DFT-r2SCAN predicts that TaCo3 [R-3m, no. 166] has a volume of 12 Å³ per atom. Measurements on it find a volume of 12.21 Å³/atom (diffraction).
r²SCAN+U predicts that double perovskite Sr2CuWO6 has a volume of 12 Å³ per atom. In experiments on it, the volume is 12.32 Å³/atom (diffraction).
DFT-r2SCAN predicts that BaGe6N8 [Imm2, no. 44] (without spin polarization) has a volume of 14 Å³ per atom.
DFT-HSE06 predicts that Sn3(PO4)F3 [R3, no. 146] has a volume of 18 Å³ per atom. Experimentally, Sn3(PO4)F3 (R3) has a volume of 17.34 Å³/atom (diffraction).